Calculated properties

CsLiTe (space group Pmma) was studied in r2SCAN+rVV10, where its formation energy equals -1.06 eV/atom.
AgCrGeS4 (space group P2/m) was studied in r2SCAN meta-GGA, where its formation energy equals -0.55 eV/atom.
LiSr2NCl2 (space group P-3m1) was studied in r2SCAN meta-GGA, where its formation energy equals -1.80 eV/atom.
Within r2SCAN meta-GGA, Na3LuO2F2 (space group R-3m) is found to have a formation energy of -3.00 eV/atom.
Within r2SCAN meta-GGA, Ag2TlSb (space group P-6m2) is found to have a formation energy of 0.09 eV/atom.
When BiTe (P-3m1) is measured, the formation enthalpy is -34 kJ/mol (298 K, EMF of concentration cells). bismuth monotelluride (space group P-3m1) was studied in GGA-PBEsol, where its formation energy equals -0.19 eV/atom.
Within r2SCAN+rVV10, Sc2CI2 (space group R-3m) is found to have a formation energy of -0.96 eV/atom.
Within r2SCAN+rVV10, IrNbO2Cl4 (space group Cm) is found to have a formation energy of -1.45 eV/atom.
Hf3P (space group I-4) was studied in r2SCAN meta-GGA, where its formation energy equals -0.85 eV/atom.
Ba2ScVO6 (space group Fm-3m) was studied in r2SCAN+rVV10, where its formation energy equals -3.31 eV/atom.
vacancy-ordered double perovskite cesium palladium(IV) bromide (space group Fm-3m) was studied in HSE06+D3, where its formation energy equals -1.15 eV/atom.
In the lab, ScI3 (FeCl3 type, R-3) shows a formation enthalpy of -552 kJ/mol (298 K). Within r2SCAN meta-GGA, ScI3 (space group R-3) (no spin) is found to have a formation energy of -1.45 eV/atom.
AlSi2P (space group Pmm2) was studied in r2SCAN meta-GGA, where its formation energy equals -0.31 eV/atom.
PtGaGe (space group F-43m) was studied in GGA-PBEsol, where its formation energy equals -0.50 eV/atom.
Nb2BTe2 (space group P-3m1) was studied in optB88-vdW, where its formation energy equals -0.51 eV/atom.
Within r2SCAN meta-GGA, La2CCl (space group P6_3/mmc) is found to have a formation energy of -1.26 eV/atom.